crystal; symmetry; case; method; remark; result; measured
NaZn4As3; P4/mmm; -; DFT-PBEsol; -; V/N 20 A^3/atom; NaZn4As3 (R-3m): volume = 20.61 Å³/atom (200 K, diffraction)
FeCr2N; P63/mmc; -; DFT-PBEsol; -; "electronic DOS in a window of about ±0.2 eV centered on the Fermi energy 0.975 states/eV per atom; GH 141.6 GPa; Hill-averaged Young's modulus 367.2 GPa; elastic stiffness constant C11 498.9 GPa; elastic stiffness constant C12 157.1 GPa; elastic stiffness constant C13 210.1 GPa"; -
Al4Co5Ta; P4/mmm; -; DFT-r2SCAN; -; electronic DOS in a window of about ±0.2 eV centered on the Fermi energy 0.348 states/eV per atom; -
Ag2SiS3; Cmc21; -; DFT-r2SCAN; -; direction-averaged hole mass mh (harmonic mean) 1.091 mₑ; -
AlFe2B2 MAB phase; -; +0.8% isotropic strain within the (001) plane; DFT-r2SCAN; -; "electronic DOS in a window of about ±0.2 eV centered on the Fermi energy 0.182 states/eV per atom; spin polarization near the Fermi level 29.27 %; largest atomic spin magnetic moment 1.569 μB"; unstrained AlFe2B2 (Cmmm): ordered moment = 1.19 μB (powder, for Fe, 2 K, saturation magnetization per Fe atom)
TiSOCl6; P-1; -1% isotropic strain within the (001) plane; r2SCAN+D3(BJ); -; "unit cell dimension a 6.088 Å; unit cell dimension b 7.567 Å; lattice parameter c 10.80 Å; D_calc 2.368 g/cm³; ⟨dNN⟩ 2.034 Å; d_min(S–first shell) 1.460 Å"; TiSOCl6 (P-1): a = 6.179, b = 7.675, c = 10.714 Å (140 K, X-ray diffraction, on the paper's own axes)
Mo2Ta2WC5; R3m; -; LAK; doubtful: it includes the strain energy of another functional's geometry; formation energy -0.1 eV atom⁻¹; -
BaSr3Ti4O12; Amm2; -; optB86b-vdW; -; average electron effective mass 0.59 mₑ; -
Ag8Ni; I4/mmm; under +4.5% shear between [001] and [100]; WC; -; electronic DOS in a window of about ±0.2 eV centered on the Fermi energy 0.345 states/eV per atom; -
KB2SbO6; R-3; -; DFT (LDA); -; theoretical Eg (direct) 4.138 eV; -
F; R-3m; pressure: 8 GPa; HSE06+D3; doubtful: two programs disagree under rVV10; theoretical VBM–CBM gap 5.3 eV; -
AlIn4As2Sb3; Imm2; -; DFT-PBEsol; -; V/N 31 A^3/atom; -
FeNaO2; R-3m; lattice fixed to that of NaCoO2; DFT-PBEsol; -; largest atomic spin magnetic moment 0.942 μB; unstrained FeNaO2 (β, Pna21): ordered moment = 4.2 μB (for Fe, 290 K)
As2Ga2S3Te3; R3m; -0.5% isotropic strain within the (0001) plane; rev-vdW-DF2; -; V/N 23 A^3/atom; -
NiCo2Al3; I4/mmm; -; PBEsol+DMFT; -; "maximum long-time d-shell magnetic moment in the paramagnetic phase 0.304 μB; maximum short-time (τ = 0) d-shell moment 1.344 μB; m*/m_band 1.467"; -
SnNiPd; P4/nmm; -; DFT-HSE06; -; electronic DOS in a window of about ±0.2 eV centered on the Fermi energy 0.162 states/eV per atom; -
VRh; P4/mmm; -; WC; -; "electronic DOS in a window of about ±0.2 eV centered on the Fermi energy 1.103 states/eV per atom; mean magnitude of the group velocity on the Fermi surface 4.340 10⁵ m/s"; -
PdYGeSi; Cmcm; lattice fixed to that of YNiGeSi; r2SCAN-L; -; electronic DOS in a window of about ±0.2 eV centered on the Fermi energy 0.320 states/eV per atom; -
W2B; I4/mcm; pressure: 6 GPa; r2SCAN+SOC; -; electronic DOS in a window of about ±0.2 eV centered on the Fermi energy 0.513 states/eV per atom; -
Ga3InPSb3; P3m1; -; DFT-PBEsol; -; theoretical VBM–CBM gap 0.0 eV; -
NiFe3Nb2; R-3m; two-up, one-down spin sequence; AM05; -; net spin moment 0.0 Bohr magnetons per atom; -
BiMg2KNaSb; Aem2; -; DFT-PBEsol; -; average electron effective mass 0.08 mₑ; -
CsCdIrCl6; P312; -; SevenNet-l3i5+D3(BJ) (machine-learned potential); -; "elastic stiffness constant C11 34.88 GPa; elastic stiffness constant C12 21.96 GPa; elastic stiffness constant C13 15.09 GPa; elastic stiffness constant C33 21.52 GPa; elastic stiffness constant C44 4.27 GPa"; -
MoTiSi2C4; P3m1; -; HISS; -; electronic DOS in a window of about ±0.2 eV centered on the Fermi energy 0.124 states/eV per atom; -